Calculated properties

## orthorhombic MgSn2O3 [Pmn21], (001) biaxial strain, ε = -1%
DFT-r2SCAN results
electron effective mass: 0.45 m₀

## BaYCrNiO5 [P4mm]
N12-SX results
magnetic moment: 0.33 Bohr magnetons per atom

## orthorhombic Ni4PdCoPt2Si4 [Amm2]
PET-OMAD-S (machine-learned potential) results
average volume per atom: 12.1 Å3/atom

## tetragonal MnLiAs [P4/nmm]
DFT (LDA) results
D(E) averaged from about 0.4 eV below to about 0.4 eV above E_F: 0.375 states/eV per atom
maximum local spin moment: 3.184 Bohr magnetons
experiment: ordered moment = 3.72 μB (tetragonal, antiferromagnetic, for Mn, 1.6 K, neutron powder diffraction)

## tetragonal Co4TaCa2Si3 [P-4m2]
DFT-r2SCAN results
bulk elastic modulus: 129 GPa

## tetragonal carbon dioxide [P42/mnm], under an applied pressure of 2 GPa
rVV10 results
average volume per atom: 12.3 Å3/atom
experiment: CO2 (Pa-3) at ambient pressure: volume = 14.82 Å³/atom (150 K, diffraction)

## tetragonal Fe2USi2 [I4/mmm], (001) biaxial strain, ε = +1.5%
TM results
remark: doubtful
strain energy per atom: 3.382 meV/atom
average of the two in-plane principal stresses (tension taken as positive): 3.895 GPa

## Ga2Al2BAs5 [R3m], -2.4% uniaxial strain along [0001]
DFT-HSE06 results
calculated electronic band gap: 0.90 eV

## AlB2-type yttrium disilicide, strained +3.38% in shear between [1-100] and [11-20]
SOGGA results
D(E) averaged from about 0.2 eV below to about 0.2 eV above E_F: 0.572 states/eV per atom
avg. Fermi velocity v_F: 6.813 10⁵ m/s

## Rb2AsSiH [P21/m]
PET-MAD-S 1.6 (machine-learned potential) results
lowest zone-centre optic mode frequency (negative when imaginary): 49.90 cm⁻¹

## tetragonal MgAu4Ca5 [P4/mmm], -2.4% [001] uniaxial strain
DFT-PBEsol results
uniaxial tensile stress (negative in compression): -0.907 GPa

## rhombohedral Al7P5As2 [R3m]
DFT-r2SCAN results
average volume per atom: 21.1 Å3/atom